ordered InP0.5As0.5 (space group P-4m2) by LDA (remark: doubtful) -> shear modulus (Hill average) 28.94 GPa, Young's modulus (Hill average) 75.20 GPa, elastic constant C11 107.5 GPa, elastic constant C12 31.13 GPa, elastic constant C13 49.19 GPa, elastic constant C33 87.72 GPa
ordered In0.5Ga0.5Sb (space group Cm) by PET-OMAD-S (machine-learned potential) -> shear modulus (Hill average) 22.33 GPa, Young's modulus (Hill average) 57.22 GPa
wurtzite GaAs (space group P63mc), on the lattice of AlAs by PBEsol -> shear modulus (Hill average) 41.97 GPa, Young's modulus (Hill average) 103.7 GPa, elastic constant C11 127.8 GPa, elastic constant C12 42.03 GPa, elastic constant C13 25.56 GPa [lab value: unstrained GaAs (F-43m): shear modulus 46.6 GPa; unstrained GaAs (zincblende, F-43m): Young's modulus 120 GPa]
Au2CuSn3 (space group C2/m) by MACE-MPA-0 (machine-learned potential) -> shear modulus (Hill average) 18.70 GPa, Young's modulus (Hill average) 51.70 GPa, Poisson's ratio (Hill average) 0.382, longitudinal speed of sound in a polycrystal 3.122 km/s, transverse speed of sound in a polycrystal 1.363 km/s, elastic Debye temperature 162.6 K